First-principles data

| crystal | symmetry | case | functional | volume [Å³/atom] | lab value |
|---|---|---|---|---|---|
| hafnium monosilicide (HfSi) | P6_3/mmc | at p = 6 GPa | PET-OMat-S (machine-learned potential) | 19.1 | HfSi (Pnma) at ambient pressure: volume 16.97 Å³/atom (diffraction) |
| antimony (Sb) | Fm-3m | - | SCAN | 26.6 | volume 24.49 Å³/atom (diffraction) |
| TiGe3O8 | C2/m | - | PBE | 10.0 | - |
| ZrGe5N8 | R-3m | - | PBEsol | 10.7 | - |
| germanium diselenide (GeSe2) | P-3m1 | - | optB88-vdW | 23.9 | - |
| CoNiSi2 | P2_1 | +1% [001] uniaxial strain | PBE | 11.2 | - |
| GeSi7 | P-43m | - | GFN1-xTB (tight binding) | 22.3 | - |
| GeSi3C3Sn | P3m1 | at p = 1 GPa | GFN1-xTB (tight binding) | 14.0 | - |
| TiSnS4 | P-3m1 | - | PET-OMat-S+D3(BJ) (machine-learned potential) | 20.5 | - |
| Sc2Sn2O7 | Fd-3m | at p = 6 GPa | PBE | 11.7 | - |
| La2Au2GeIn | P3m1 | +3% [1-100] uniaxial strain | PBEsol | 24.3 | - |
| PtPdNi2Si4 | Pm | (010) in-plane biaxial strain of -1% | LDA | 13.0 | - |
| Y3Cu2 | P6_3/m | - | PBEsol | 23.1 | - |
| MoSSe | Cm | at p = 1 GPa | PBE+D3(BJ) | 18.2 | - |
| Mn2GeB | Pmn2_1 | - | PBEsol | 10.8 | - |
| 2H-CuAlO2 | P63/mmc | - | MACE-MPA-0 (machine-learned potential) | 10.3 | volume 9.99 Å³/atom (diffraction) |
| ordered AlP0.5As0.5 | P3m1 | (0001) in-plane biaxial strain of -0.75% | GFN1-xTB (tight binding) | 21.3 | - |
| fluorite cadmium(II) fluoride | - | (001) in-plane biaxial strain of -3.6% | PBEsol | 12.5 | unstrained CdF2 (Fm-3m): volume 13.03 Å³/atom (diffraction) |
| Mg2Tm12V2Fe | I4/mmm | - | PBE | 26.5 | - |
| YFe2 | P63/mmc | no spin | r2SCAN | 14.8 | - |
| Mg2Si | Fm-3m | - | PBEsol | 21.4 | volume 21.34 Å³/atom (diffraction) |
| NbTiSe2Te2 | P3m1 | - | LDA | 23.0 | - |
| Li6Se2ClI | P4/mmm | - | MACE-MPA-0 (machine-learned potential) | 23.0 | - |
| Fe2Co2PtNi3 | P4mm | -2% [001] uniaxial strain | EAM (force field) | 11.4 | - |